Computed values

With PBEsol, we obtain for WV2MoO10 (P-4) (+2% uniaxial strain along [100], other dimensions held) a computed band gap of 0.00 eV. With r²SCAN+rVV10, we obtain for CuBiSCl2 (Cmcm) a computed band gap of 0.79 eV. In the lab, it shows a band gap of 1.44 eV (polycrystal, optical transmission). With TPSS, we obtain for a two-dimensional crystal of CdInAlSe4 a computed band gap of 0.63 eV. With PBE+U, we obtain for rutile (titania) a computed band gap of 2.14 eV. Experiment gives it a band gap of 3.0 eV (rutile, direct). Calculations on trigonal NbWMo2Se8 (P3m1) (pressurized to 8 GPa) with LAK yield a computed band gap of 0.00 eV. With HSE06@PBE, we obtain for Sn2SiGeO8 (Pmmm) (-1% biaxial strain in the (001) plane) a computed band gap of 3.08 eV. With LDA, we obtain for ZrSi2O6 (C222) (+2.4% biaxial strain in the (001) plane) a computed band gap of 4.79 eV. Calculations on tetragonal Pd4Se (P-421c) ((001) in-plane biaxial strain of +1%) with LAK yield a computed band gap of 0.00 eV. Experimentally, unstrained Pd4Se (P-421c) has a band gap of 0 eV (a metal, no gap). With rVV10, we obtain for orthorhombic tin(II) selenide (Cmcm) (uniaxial [100] strain of -0.5%) a computed band gap of 0.39 eV. When unstrained SnSe (orthorhombic GeS type, Pnma) is measured, the band gap is 0.9 eV. Calculations on cubic potassium hexabromostannate (Fm-3m) with HSE06 yield a computed band gap of 2.14 eV. Calculations on trigonal Mg3CdZn2Se6 (P3m1) (using the Mg3CdZn2S6 cell parameters) with HSE06@PBE yield a computed band gap of 2.64 eV. Calculations on bcc indium with MS2 yield a computed band gap of 0.00 eV. Experimentally, In (phase not stated) has a band gap of 0 eV (a metal, no gap). Calculations on 4H-SiC (P63mc) (at 15 GPa) with r2SCAN yield a computed band gap of 2.63 eV. When SiC (4H, P63mc) at ambient pressure is measured, the band gap is 3.23 eV (indirect). Calculations on hexagonal Ta5NbC6 (P-6) with PBE yield a computed band gap of 0.00 eV. With PBEsol, we obtain for monoclinic Ta2MoGeSi5 (Cm) a computed band gap of 0.00 eV. Calculations on rock-salt SrO (Fm-3m) with HSE06@PBE yield a computed band gap of 5.02 eV. In the lab, it shows a band gap of 5.8 eV. With LDA, we obtain for 1T-SnSSe (under biaxial strain of +1% in the (0001) plane, other dimensions fixed) a computed band gap of 0.54 eV. As measured, SnSSe (alloy, P-3m1) has a band gap of 1.59 eV (nanostructure, diffuse reflectance). With PBE, we obtain for magnesia a computed band gap of 5.09 eV. When MgO (Fm-3m) is measured, the band gap is 7.5 eV (rocksalt, approximate value). Calculations on ceria (cerium(IV) oxide) with PBE+D3 yield a computed band gap of 1.88 eV. Measurements on it find a band gap of 3.2 eV (approximate value). With BLYP, we obtain for Cd3ZnN (Pm-3m) a computed band gap of 0.00 eV. Calculations on tetragonal ZnIn2GeO6 (I4/m) with HSE06@PBE (remark: doubtful: the gap is so narrow that the bands may be crossed or inverted) yield a computed band gap of 0.10 eV. Calculations on monoclinic NbSnS2Se2 (P2/m) ((100) in-plane biaxial strain of -2.4%) with r2SCAN yield a computed band gap of 0.00 eV. With r²SCAN+D3(BJ), we obtain for CuAu-ordered GaAlN2 (P-4m2) (shear strain of +4.5% between the [110] and [001] directions) a computed band gap of 3.34 eV. With PBE, we obtain for tetragonal hafnium dioxide (P42/nmc) (pressurized to 2 GPa) a computed band gap of 4.59 eV. Experiment gives HfO2 (amorphous) at ambient pressure a band gap of 5.7 eV (electron energy loss spectroscopy).